Calculated properties

| crystal | symmetry | system | theory | remark | result | lab value |
|---|---|---|---|---|---|---|
| TiRu$_3$ | Imm2 | - | DFT (r2SCAN) | - | volume 14.0 Å3/atom | - |
| ordered La$_4$WTe$_2$Se$_{0.5}$S$_{0.5}$ | C2/m | fixed La$_8$Sb$_2$Te$_4$SeS cell | PET-OMat-S (machine-learned potential) | - | bulk modulus B 47 GPa | - |
| Fe$_3$Co$_3$Pt$_2$ | Fmmm | -0.75% (010) biaxial strain | DFT (PBEsol) | - | d$_{max}$ from Fe to its first coordination shell 2.579 Å; out-of-plane strain ε$_⊥$ for the (010) orientation 0.872 % | - |
| LiMoPO | Pmma | -1.2% (100) biaxial strain | DFT (PBEsol) | - | computed VBM–CBM gap 0.00 eV | - |
| ordered Tl$_2$Cd$_{0.5}$Hg$_{0.5}$Te$_2$ | P2/m | - | DFT (PBEsol) | without LO-TO splitting | highest phonon wavenumber at q = 0 (without LO–TO splitting) 213 1/cm | - |
| CoCuSn3 | P63mc | - | DFT (r2SCAN) | - | electronic density of states near the Fermi level (within about 0.2 eV) 0.370 states/eV per atom | - |
| Ca3AsClBr2 | P4/mmm | - | DFT (LDA) | - | computed minimum direct energy gap 1.515 eV | - |
| BaMgCu$_2$P$_2$ | P$\bar{3}$m1 | - | OFR2 | - | formation energy per atom -0.66 eV/atom | - |
| chalcopyrite MgSiP$_2$ | - | under uniaxial strain of -4.5% in the [110] direction | DFT (PBEsol) | - | volume 20.5 Å3/atom | unstrained MgSiP2 (I-42d): volume 20.65 Å³/atom (diffraction) |
| WIr$_2$Co | Amm2 | - | MACE-MPA-0 (machine-learned potential) | - | minimum optical phonon frequency ω$_{min}$ at the Γ point (imaginary modes negative) 96.80 1/cm | - |
| Fe$_7$InN$_2$ | Fm$\bar{3}$m | +1.5% (001) biaxial strain | PET-OMat-S (machine-learned potential) | - | strain energy 4.572 meV per atom; average of the two in-plane principal stresses (tension taken as positive) 4.122 GPa | - |
| CrMn$_2$Br$_6$ | C2/m | - | r²SCAN+rVV10 | - | calculated density 4.455 g cm⁻³; average nearest-neighbour interatomic distance 2.635 Å; unit-cell parameter a 6.767 Å; b-axis lattice constant 3.761 Å; lattice constant c 18.80 Å; conventional-cell β 92.05 degrees | - |
| Mn$_2$FeZnC | P4/mmm | - | PET-OMat-S (machine-learned potential) | - | formation energy per atom -0.07 eV/atom | - |
| Fe$_2$Ni$_9$Si | P4/mmm | - | PBEsol+DMFT | - | long-time d-shell moment in the paramagnet (maximum over sites) 2.528 μB; largest instantaneous d-shell magnetic moment 2.751 μB | - |
| BaCu2Al | R-3m | - | DFT (PBEsol) | - | electronic density of states near the Fermi level (within about 0.2 eV) 0.547 states/eV per atom; ⟨v$_F$⟩ 5.401 10⁵ m/s; arithmetic mean of the Voigt and Reuss shear moduli 22.99 GPa; Young's modulus (Voigt–Reuss–Hill average) 60.44 GPa; elastic constant C$_{11}$ 128.2 GPa; elastic constant C$_{12}$ 43.11 GPa | - |
| BaSrRhGe | R3m | - | r²SCAN-L | - | electronic density of states near the Fermi level (within about 0.2 eV) 0.985 states/eV per atom; ⟨v$_F$⟩ 2.530 10⁵ m/s | - |